Simulation summary

According to PBEsol, HgZnSe2 in #156 (on the lattice of HgZnS2) has a lowest optical phonon frequency at Γ (imaginary shown as negative) of -25.07 cm^-1.

At the MACE-MPA-0 (machine-learned potential) level, La4YLuO9 in Cm (-0.5% biaxial strain in the (100) plane) shows a strain energy per atom of 0.117 meV atom⁻¹ and an average in-plane normal stress (+ tensile, − compressive) of -0.240 GPa.

According to PBE, Ta2O5 in #139 has a cell volume per atom of 19.3 Å³/atom. As measured, Ta2O5 (Pmmm) has a volume of 12.73 Å³/atom (diffraction).

According to MACE-MPA-0 (machine-learned potential), RuRhAl2 in Fm-3m has a K0 of 212 GPa.

At the SevenNet-l3i5 (machine-learned potential) level, Bi4AsO4Br in #12 shows a VRH shear modulus G of 21.31 GPa and a Hill Young's modulus EH of 54.02 GPa.

According to PBEsol, LaLuO3 in P3m1 has a hole effective mass (harmonic mean over directions) of 1.139 mₑ.

At the r2SCAN level, SnGeSi2O8 in #1 (+1.5% uniaxial strain along [001], other dimensions held) shows an effective mass of electrons of 0.70 mₑ.

At the LDA level, Sr2HfSnO6 in #87 (remark: without LO-TO splitting) shows a highest-frequency Γ mode without LO–TO splitting of 816 cm^-1.

At the MACE-MPA-0 (machine-learned potential) level, MnZn2Te3 in #44 (remark: not the ground state; without LO-TO splitting) shows a highest-frequency Γ mode without LO–TO splitting of 181 cm^-1.

At the PBEsol level, TaSbO5 in I4mm (remark: without LO-TO splitting) shows a highest-frequency Γ mode without LO–TO splitting of 1007 cm^-1.

According to r2SCAN, HfTiO4 in #115 has an a of 3.476 Å, a cell length c of 5.160 Å, a crystal density of 7.732 g/cm³ and an average distance from each atom to its closest neighbor of 1.976 Å. Measurements on HfTiO4 (Pbcn) find a density of 7.21 g/cm³.

At the PBE level, Ti3MoSi8 in #21 (+0.5% biaxial strain in the (001) plane) shows a mean density of states in a window of roughly ±0.4 eV centred on EF of 0.317 states/eV per atom.

According to LDA, zinc blende GaSb (-1.5% uniaxial strain along [111]) has a lowest optical phonon frequency at Γ (imaginary shown as negative) of 229.9 cm^-1.

At the PBE level, YCo4B in P6/mmm shows a cell volume per atom of 12.3 Å³/atom. Experiment gives YCo4B (P6/mmm) a volume of 12.54 Å³/atom (diffraction).

At the PBEsol level, FeCoPtMn in Pmmm (remark: not the ground state) shows a formation enthalpy of -0.02 eV per atom.

At the PET-OMAD-S (machine-learned potential) level, NaGe3 in #221 shows a VRH shear modulus G of 19.81 GPa, a Hill Young's modulus EH of 52.78 GPa, an elastic tensor component C11 of 76.07 GPa, an elastic tensor component C12 of 40.64 GPa, an elastic tensor component C44 of 21.34 GPa and a ν (Hill average) of 0.332.

At the LDA (VWN) level, Ru9Pt in P-6m2 (at 4.5 GPa) shows a mean density of states in a window of roughly ±0.2 eV centred on EF of 0.852 states/eV per atom.

At the PBE level, InGa2AlSe6 in R3 (+1.6% biaxial strain in the (0001) plane) (remark: doubtful) shows a mean density of states in a window of roughly ±0.2 eV centred on EF of 0.016 states/eV per atom.

At the GW (G0W0 from PBEsol) level, Mg3ZnO4 in #156 shows a computed Eg (direct) of 3.924 eV.

At the PBEsol level, Na2BaNBr in #123 (on the lattice of Na2BaNI) shows an elastic tensor component C33 of 73.58 GPa and an elastic tensor component C44 of 16.79 GPa.

According to PBEsol, ReFeNi2 in #47 (remark: not the ground state) has a cell volume per atom of 11.6 Å³/atom.

At the r2SCAN level, Re2S3Se in #156 shows a mean density of states in a window of roughly ±0.2 eV centred on EF of 0.751 states/eV per atom.

According to LAK, NbAlB4 in #47 has a cell volume per atom of 9.0 Å³/atom.

According to HSE03, PdCrO2 in #12 (-3% uniaxial strain along [010]) has a computed Eg of 0.00 eV. Experimentally, unstrained PdCrO2 (R-3m) has a band gap of 0 eV (a metal, no gap).

At the r2SCAN level, a sheet of WSSe (remark: doubtful) shows a vacuum work function of 4.92 eV.

At the SevenNet-0 (machine-learned potential) level, Cd7HgSe8 in #8 shows a VRH shear modulus G of 11.93 GPa and a Hill Young's modulus EH of 32.81 GPa.

At the PET-OMAD-S (machine-learned potential) level, Zn4TeSe3 in #215 (remark: without LO-TO splitting) shows a highest-frequency Γ mode without LO–TO splitting of 203 cm^-1.

At the LDA level, KScTi2O6 in #38 shows a hole effective mass (harmonic mean over directions) of 1.689 mₑ.

At the MACE-MPA-0+D3(BJ) (machine-learned potential) level, ScOBiS2 in #129 shows a cell volume per atom of 19.4 Å³/atom.

According to PBE, Hf8O13 in #148 (-1.6% biaxial strain in the (10-10) plane) has a computed Eg of 0.82 eV.

According to r2SCAN, TiTaNbMo3 in #35 (+0.75% shear strain between [001] and [010]) has an average distance from each atom to its closest neighbor of 2.723 Å, a minimum distance from Ta to its nearest neighbors of 2.746 Å and a largest Ta–ligand distance in the first coordination shell of 2.815 Å.

At the HSE06 level, In2S3 in Cc shows a computed Eg (direct) of 2.661 eV. When In2S3 (β, I41/amd) is measured, the smallest direct gap is 2.0 eV (300 K, optical).